Formula  Symmetry  System  Functional  Remark  Result  experiment
Ca₂CoO₄  No. 227  -  r²SCAN+U  -  magnetic moment 0.00 μB per atom  -
BaCdSb₂  No. 139  -  HSEsol  -  density 6.64 g/cm³; energy above competing phases 12 meV/atom  density = 6.56 g/cm³ (SrZnBi2 type, single crystal, X-ray density, X-ray diffraction)
K₄Nb₄V₂O₁₇  No. 8  -  DFT-r2SCAN  -  density 3.78 g/cm³; energy above competing phases 52 meV/atom; cohesive energy 5.89 eV/atom  -
KLuS2  R-3m  ion: K, by: vacancy  the learned potential PET-MAD (on structures that it relaxed and DFT didn't)  -  migration barrier for K by vacancies, by a learned potential 0.84 eV  -
ScNiH₃  No. 63  -  DFT-r2SCAN  -  volume 7.8 Å³ per atom  -
Pd₃Te₄  No. 166  -  r²SCAN+rVV10  -  density 8.46 g/cm³; energy above competing phases 32 meV/atom; cohesive energy 3.67 eV/atom; states at Fermi level 0.38 per eV per atom  -
Pd5CuBi4  Pmm2  no spin  DFT-r2SCAN  -  shear modulus 14 GPa; Young's modulus 40 GPa  -
Mn2I3Br  P3m1  -  r²SCAN+rVV10  the magnetic order is undecided  magnetic moment 0.00 μB per atom  -
Y2Se3  Fddd  -  DFT-PBE  -  density 4.70 g/cm³; energy above competing phases -93 meV/atom; cohesive energy 5.17 eV/atom  density = 5.13 g/cm³
MoBr3  P63/mcm  -  r²SCAN+U  -  volume 32.7 Å³ per atom  MoBr3 (Pmmn): volume = 28.70 Å³/atom (298 K, diffraction)
CsAuO  I4/mmm  -  r²SCAN+rVV10  -  bulk modulus 30 GPa  -
Na₃Fe₂S₄  No. 15  -  DFT-r2SCAN  -  volume 20.6 Å³ per atom  Na3Fe2S4 (Pnma): volume = 21.00 Å³/atom (diffraction)
MgMn4CoNi4  R-3m  -  DFT-r2SCAN  -  formation energy -0.26 eV per atom  -
CdSeO₃ (cadmium selenite)  No. 62  -  DFT-r2SCAN  -  volume 13.6 Å³ per atom  volume = 13.43 Å³/atom (298 K, diffraction)
AgHg2AuO4  P-1  start: r²SCAN  GW (G0W0@r²SCAN)  -  calculated band gap 1.72 eV  -
Tl₂SrO₂  No. 164  -  DFT-r2SCAN  -  density 8.23 g/cm³; energy above competing phases -32 meV/atom; cohesive energy 3.95 eV/atom  -